## Li3Ga2FeS6, sheet
DFT-PBEsol results
remark: not the ground state
ionization potential (IP): 6.29 eV

## zinc blende gallium nitride in F4̄3m, +1.2% equibiaxial strain in (110)
DFT-PBE results
strain energy: 3.956 meV atom⁻¹
mean biaxial stress (tension positive): 4.352 GPa

## Ba2Co3P4 in Ibam
DFT-PBE results
maximum local spin moment: 0.000 μ_B

## alpha-SnO in P4/nmm
SevenNet-0 (machine-learned potential) results
remark: doubtful: it includes the strain energy of another functional's geometry
ΔEf: -1.32 eV/atom
experiment: formation enthalpy = -286 kJ/mol, or -1.48 eV/atom (tetragonal)

## NiAl₂B₆ in C2/m
DFT-PBE results
DOS near EF (about ±0.2 eV): 0.223 states/eV per atom

## antiperovskite Mn₃GaC, spin-polarized, FM
MS2 results
total magnetic moment per atom: 0.57 μ_B/atom
experiment: Mn3GaC (Pm-3m): saturation moment per atom = 0.6622 μB (powder, in a saturating field, 4.2 K, high-field magnetisation)

## SnSSe in Cm, uniaxial [010] strain of +1%
HSE06@PBE results
theoretical direct gap Eg,dir: 1.390 eV

## V7WCN5 in Amm2
DFT-r2SCAN results
DOS near EF (about ±0.4 eV): 0.469 states/eV per atom

## ordered In₀.₇₅Ga₀.₂₅Te₀.₂₅Se₀.₇₅ in P3m1, uniaxial [0001] strain of +1%
PET-MAD-S 1.6+D3(BJ) (machine-learned potential) results
strain energy: 0.336 meV atom⁻¹
longitudinal stress in uniaxial tension (+) or compression (−): 0.349 GPa

## Sc2InN3 in Immm
DFT (LDA) results
CBM effective mass: 0.39 m0

## PtPd2Ni5Si8 in Pm
RPBE results
remark: doubtful: it includes the strain energy of another functional's geometry
ΔEf: -0.44 eV/atom

## FeCo₄ in I4/mmm, uniaxial [100] strain of +2%
DFT (LDA) results
DOS near EF (about ±0.2 eV): 1.123 states/eV per atom
degree of spin polarisation around EF: -47.18 %
maximum local spin moment: 2.456 μ_B

## TiSiC₂ in Cm, Pm ordered phase, 50% dissimilar pairs
DFT-PBEsol results
energy difference ΔE with respect to the R3m ordered configuration: 0.000 meV atom⁻¹

## lead(II) oxide (PbO), 2D slab, using the SnO cell parameters
HSE06@PBE results
theoretical energy gap: 3.66 eV

## BaGe₆N₈ in Imm2
DFT-PBEsol results
atomic volume: 13.8 Å^3/atom

## ordered CaS₀.₅Se₀.₅ in P6̄m2
DFT-PBEsol results
mass per unit volume: 2.723 g/cm³
average distance from each atom to its closest neighbor: 2.807 Å
lattice parameter a: 4.862 Å
unit-cell parameter c: 5.695 Å
mean distance between the calcium site and the 4 closest atoms: 2.817 Å